Calculated properties

| formula | symmetry | case | experiment | functional | remark | result |
|---|---|---|---|---|---|---|
| Li2MgSiS2Te2 | C2 | - | - | WC | - | calculated E_g 2.1 eV |
| La2Y2O4I3Br | I4mm | - | - | HSE06+D3 | - | volume 25 Å^3/atom |
| Fe2GaSi | P4/mmm | - | - | PBEsol | without LO-TO splitting | maximum zone-center phonon frequency (no LO-TO splitting) 366 cm⁻¹ |
| AgGaTe2 (silver gallium ditelluride) | Amm2 | - | AgGaTe2 (I-42d): volume = 29.51 Å³/atom (diffraction) | r2SCAN | - | volume 31 Å^3/atom |
| ZrPdAuPb | F-43m | - | - | r2SCAN | doubtful: the cell is unstable against strain in DFT | c11 113.4 GPa; c12 130.1 GPa; c44 39.92 GPa |
| Ca6Ga2O | Fm-3m | - | - | HISS | - | calculated E_g 0.0 eV |
| Ta6WPd | I4/mmm | - | - | r2SCAN | - | volume 17 Å^3/atom |
| Mn2Rh3Sb | P-3m1 | +1.5% biaxial strain in the (0001) plane | - | AM05 | - | magnetization M 1.6 μB/atom |
| Mg2Sc2S3Te2 | P-3m1 | in the Mg2Al2S3Te2 lattice | - | vdW-DF3-opt1 | - | calculated minimum direct energy gap 1.571 eV |
| Ba2TlSbO6 | R-3 | - | - | r2SCAN | doubtful | average electronic part of the relative permittivity 5.303; orientationally averaged refractive index in the long-wavelength limit 2.303 |
| Ni2GeO4 (nickel orthogermanate) | Fd-3m | under uniaxial strain of -3% in the [110] direction | - | HSE06 | - | theoretical density 6.133 g/cm^3; mean nearest-neighbor separation 1.848 Å; shortest bond length from Ge to its first coordination sphere 1.767 Å; longest Ge–X distance (X = first-shell neighbor) 1.773 Å; mean lateral strain ε_lat 0.905 % |
| NbWB2 | P1 | P1-type order, 60% pairs of dissimilar atoms | - | MS0 | doubtful: it includes the strain energy of another functional's geometry | relative energy E_rel (reference: Amm2 ordering) -0.992 meV/atom |
| CaYCo2Al | Imm2 | - | - | HSE06 | doubtful: it relaxed to a cell whose proportions differ from the given one's by over 8% | elastic Debye temperature θ_D 324.2 K |
| TaV6 | I4/mmm | - | - | r2SCAN | - | bulk modulus 193 GPa |
| PtC2O4 | P21/c | - | - | HSE06 | - | calculated minimum direct energy gap 2.700 eV; median photon energy of the optical transitions 8.958 eV |
| CuCoSnSe4 | Imma | in the CuCoSnS4 lattice | - | PBEsol | - | bulk modulus 165 GPa |
| Hg3PbTe4 | P-43m | - | - | HSE06 | - | ΔE_f -0.2 eV/atom |
| VMoS2Se2 | R3m | - | - | BEEF-vdW | - | magnetization M 0.1 μB/atom |
| Ta4IrCu3 | Pmmm | +0.75% uniaxial strain along [010] | - | PBEsol | - | volume 15 Å^3/atom |
| Y2PdPtGa4Al8 | I4/mmm | - | - | SevenNet-l3i5 (machine-learned potential) | - | volume 19 Å^3/atom |
| Pt7Ge | Fm-3m | - | - | OFR2 | - | mean density of states in a window of roughly ±0.2 eV centred on E_F 1.081 states/eV per atom |
| BTe | Fmm2 | [010], [100] shear strain component = +3.38% | - | M08-HX | doubtful: the k-points may have missed a band edge, or a crossing of bands | calculated E_g 3.8 eV |
| Ti3Co2PdSi3 | Cm | - | - | PBEsol | - | ΔE_f -0.5 eV/atom |
| In2GaAlN4 | Imm2 | -1% biaxial strain in the (001) plane | - | r2SCAN | - | directionally averaged hole effective mass (harmonic mean) 0.720 mₑ; strain energy 1.684 meV/atom; ⟨σ_∥⟩ (tension positive) -1.923 GPa |
| N (elemental nitrogen) | C2/c | pressurized to 4 GPa | N2 (Pa-3): optical gap = 8.5 eV (film, 6 K, VUV absorption) | DD-r²SCANH | - | calculated minimum direct energy gap 13.24 eV |
| FeCu12In3 | P4/mmm | +4.5% uniaxial strain along [100], other dimensions held | - | HSE06 | - | mean density of states in a window of roughly ±0.4 eV centred on E_F 0.261 states/eV per atom; spin polarization near the Fermi level -10.29 %; largest single-site spin moment (m_max) 3.414 μB |
| MgGeH6 | R-3 | - | - | HSE06 | doubtful: it includes the strain energy of another functional's geometry | ΔE_f 0.2 eV/atom |
| Li2PbGeSe4 | I-42m | - | - | HSE06 | - | calculated minimum direct energy gap 2.629 eV; directionally averaged hole effective mass (harmonic mean) 0.552 mₑ |
| PdNi4Ag | F-43m | - | - | r2SCAN | doubtful: a missing or small moment may come from starting with too little spin, or none | theoretical density 10.11 g/cm^3; mean nearest-neighbor separation 2.486 Å; unit-cell parameter a 6.658 Å; mean Ni-site bond distance (CN = 6) 2.354 Å |
| Li2AgAuAs4 | P1 | - | - | PBEsol | - | ΔE_f -0.2 eV/atom |
| WRhCoCu | F-43m | - | - | PBEsol+DMFT | - | largest long-lived d-shell local moment in the paramagnetic state 0.511 μB; largest unscreened (instantaneous) d-shell local moment 1.531 μB; effective mass enhancement 1.479 |
| ZrNb3O6 | R-3 | - | - | MACE-MPA-0 (machine-learned potential) | - | lowest optical-branch frequency at the BZ center (negative for an imaginary mode) 92.57 cm⁻¹ |